- ScAuAg intermetallic, (100) film, about 9 Å thick, with Pd for the outermost Ag: mTASK D(E) averaged from about 0.2 eV below to about 0.2 eV above E$_{F}$ 0.610 states/eV per atom
- VW4Si10 (Fmmm): rev-vdW-DF2 D(E) averaged from about 0.4 eV below to about 0.4 eV above E$_{F}$ 0.230 states/eV per atom
- SrMgHfPt$_{2}$ intermetallic (I$\bar{4}$m2, no. 119), (100)-oriented surface, 6.5 Å film: r²SCAN+SOC (remark: doubtful: it includes the strain energy of another functional's geometry) surface energy σ 1.24 J/m2
- palladium tin selenide (PdSnSe$_{4}$) (C2/m, no. 12): HSE06+D3(BJ) calculated gap between the highest occupied and lowest unoccupied levels 0.173 eV
- KRb5Br6 (Cm): HSE06 atomic volume 41.5 Å^3/atom
- Zr7TaAu2C4As2 (P3m1), middle pair: OFR2 (remark: doubtful: it includes the strain energy of another functional's geometry) pair interaction energy (negative = attractive) 0.029 eV
- Rb2Na2Cd2TeSe3 (Pm): PBEsol mean nearest-neighbour (NN) distance of tellurium for a coordination number of 4 2.957 Å, mean nearest-neighbour (NN) distance of selenium for a coordination number of 4 2.789 Å
- Sr$_{2}$CuSO$_{2}$ (Immm, no. 71): MS-PBEl (remark: doubtful: it includes the strain energy of another functional's geometry) excess enthalpy over a mechanical mixture of Immm Sr$_{2}$CuO$_{3}$ and Immm Sr$_{2}$CuS$_{3}$ 224.5 meV/atom
- SrGaTaO5 (C2/c), (110) surface, 10.4 Å film: r²SCAN calculated E$_{gap}$ 4.21 eV
- Mn$_{5}$Fe$_{5}$Ga$_{2}$ intermetallic (C2/m, no. 12), Mo atom occupying a Fe lattice site (Mo$_\text{Fe}$) (next to 3 Fe, 3 Ga and 6 Mn), 10% Mo: PBEsol (remark: doubtful) D(E) averaged from about 0.4 eV below to about 0.4 eV above E$_{F}$ 0.978 states/eV per atom, spin polarisation in the vicinity of the Fermi level 7.80 %, total spin magnetic moment of the cell 14.45 Bohr magnetons, largest single-site spin moment (m$_{max}$) 1.862 Bohr magnetons
- GaAl5N5P (Cm), neutral Al vacancy (site 2 of 5), 36-atom cell: r²SCAN total spin magnetic moment of the cell 1 Bohr magnetons, largest single-site spin moment (m$_{max}$) 0.268 Bohr magnetons
- KScTi2O6 (C2/c), (001) surface, 5.9 Å film: HSE06 EA 1.48 eV
- SrMgIrO6 (P312), (11-20) surface, 7.8 Å film: PBEsol surface energy σ 0.62 J/m2
- Ge$_{6}$SiC(010) surface (Cm, no. 8), 7.5 Å film: HSE06 IP 4.92 eV
- Mg$_{2}$Pd$_{2}$In$_{3}$ intermetallic (C2/m, no. 12), (100)-oriented surface, 9.1 Å film: optB88-vdW work function 3.83 eV
- Mo$_{2}$Ir$_{3}$Pt$_{3}$ intermetallic (Pm, no. 6): MACE-MPA-0 (machine-learned potential) atomic volume 14.8 Å^3/atom
- FeCo$_{3}$Ni$_{8}$ intermetallic (P$\bar{3}$1m, no. 162): MEAM (force field) polycrystalline shear modulus in the Voigt-Reuss-Hill approximation 89.96 GPa, Hill-averaged Young's modulus 234.8 GPa, stiffness matrix element C11 328.7 GPa, stiffness matrix element C12 143.5 GPa, stiffness matrix element C13 127.2 GPa, stiffness matrix element C33 356.2 GPa
- rubidium lanthanum chloride (Rb$_{3}$LaCl$_{6}$) (C2/m, no. 12), (010)-oriented surface, 8.0 Å film: HSE06 IP 7.58 eV
- Mg$_{2}$InSbN$_{4}$ (Pmn2$_{1}$, no. 31), Ag atom occupying a Mg lattice site (Ag$_\text{Mg}$), 1 in 16: r²SCAN+rVV10 total spin magnetic moment of the cell 1 Bohr magnetons, largest single-site spin moment (m$_{max}$) 0.259 Bohr magnetons
- Rh2CoSn (I4/mmm): PBEsol+SOC magnetic moment per atom 0.55 Bohr magnetons per atom [expt.: saturation moment per atom 0.61 μB]
- Ti$_{2}$NbZn$_{3}$ intermetallic (P4/mmm, no. 123), (110)-oriented surface, 6.0 Å film: HISS+SOC calculated E$_{gap}$ 0.00 eV
- TiCo$_{2}$Ni$_{3}$Al$_{4}$ intermetallic (P4mm, no. 99): PBEsol D(E) averaged from about 0.4 eV below to about 0.4 eV above E$_{F}$ 0.665 states/eV per atom, polycrystalline shear modulus in the Voigt-Reuss-Hill approximation 66.33 GPa, Hill-averaged Young's modulus 177.3 GPa, stiffness matrix element C11 209.1 GPa, stiffness matrix element C12 169.5 GPa, stiffness matrix element C13 159.6 GPa
- calcium zirconium oxide (Ca$_{2}$Zr$_{3}$O$_{8}$) (C2/m, no. 12): SevenNet-l3i5 (machine-learned potential) lowest zone-center optical phonon frequency (negative if imaginary) 99.48 cm⁻¹
- Hf2VZn (P4/mmm), (110) surface, 6.9 Å film: PBEsol (remark: doubtful) work function 4.35 eV
- V$_{2}$Sn intermetallic (I4/mmm, no. 139), (100)-oriented surface, 8.1 Å film: PBEsol surface energy σ 2.17 J/m2
- VOF (P4$_{1}$2$_{1}$2, no. 92), neutral missing vanadium atom (Va$_\text{V}$), 24-atom cell, from the pure elements: r²SCAN E$_{f}$ 4.10 eV
- MgAuZn$_{2}$ intermetallic (I4/mmm, no. 139), (100)-oriented surface, 6.0 Å film: HISS+SOC (remark: doubtful: it includes the strain energy of another functional's geometry) surface energy σ 1.12 J/m2
- bismuth tungsten oxide (Bi$_{2}$WO$_{6}$) (C2/m, no. 12): r²SCAN (remark: doubtful: it includes the strain energy of another functional's geometry) formation energy -1.84 eV/atom [expt.: Bi2WO6 (Pca21): formation enthalpy -1441 kJ/mol, or -1.659 eV/atom (oxide-melt solution calorimetry)]
- Ag$_{3}$AsS$_{4}$(100) surface (Pmn2$_{1}$, no. 31), 3.9 Å film: r²SCAN+D3(BJ)-ATM EA 3.90 eV
- AgNiO2 (C2/c), (001) surface, 9.9 Å film: PBEsol work function 4.88 eV
- Ba2Al3GaO8 (P3): WC (remark: doubtful) harmonic average of the effective mass of holes over crystal directions 2.296 m0
- barium ruthenium iridium arsenide (BaRuIrAs$_{2}$) (I$\bar{4}$m2, no. 119): r²SCAN atomic volume 21.6 Å^3/atom